At the hybrid DFT (HSE06) level, Ge2Mn3Sn (P6/mmm, no. 191) shows a magnetic moment of 1.40 μB/atom.
According to hybrid DFT (HSE06), AlCoNi (P3m1, no. 156) (remark: doubtful: the cell isn't fully relaxed) has a magnetic moment of 0.86 μB/atom.
At the DFT (r2SCAN) level, B4Fe3Mn (C2/m, no. 12) shows a magnetic moment of 1.03 μB/atom.
In experiments on CuP2U (I4/mmm), the net moment is 0.245 μB/atom (by magnetic measurements, on a single crystal). According to DFT-PBEsol, CuP2U (I4/mmm, no. 139) has a magnetic moment of 0.40 μB/atom.
According to DFT-PBEsol, FeGa2MnNi4 (P4/mmm, no. 123) has a magnetic moment of 0.91 μB/atom.
When Fe0.5Pd0.5 (alloy, Fm-3m) is measured, the saturation moment per atom is 1.586 μB. At the DFT-PBEsol level, L10 iron palladium (parallel spin alignment) shows a magnetic moment of 1.61 μB/atom.
At the DFT-PBEsol level, Au2CoNb (P4/mmm, no. 123) shows a magnetic moment of 0.43 μB/atom.
According to DFT-PBEsol, AuCo4Sn5 (P4/mmm, no. 123) (lattice fixed to that of Co4AuGa5) has a magnetic moment of 0.04 μB/atom.
According to DFT (r2SCAN), MnPd4CuGa2 (P4/mmm) has a magnetic moment of 0.00 μB/atom.
At the DFT-PBEsol level, Co2GePtSi (Amm2, no. 38) (at p = 2 GPa) shows a magnetic moment of 0.00 μB/atom.
At the hybrid DFT (HSE06) level, Mn4FeCoAl6 (Amm2) shows a magnetic moment of 1.52 μB/atom.
At the r2SCAN+rVV10 level, STe7V2W2 (P3m1, no. 156) (+2% (0001) biaxial strain) shows a magnetic moment of 0.17 μB/atom.
According to DFT-PBEsol, CrGa2O8Te (Cmmm, no. 65) has a magnetic moment of 0.17 μB/atom.
According to DFT-PBEsol, Ti4CoNi8Al3 (P4/mmm) (at 8 GPa) has a magnetic moment of 0.14 μB/atom.
At the DFT-PBEsol level, AlCo2In (P-3m1, no. 164) shows a magnetic moment of 0.08 μB/atom.
At the hybrid DFT (HSE06) level, CoAg3 (Pm-3m) (remark: doubtful) shows a magnetic moment of 0.49 μB/atom.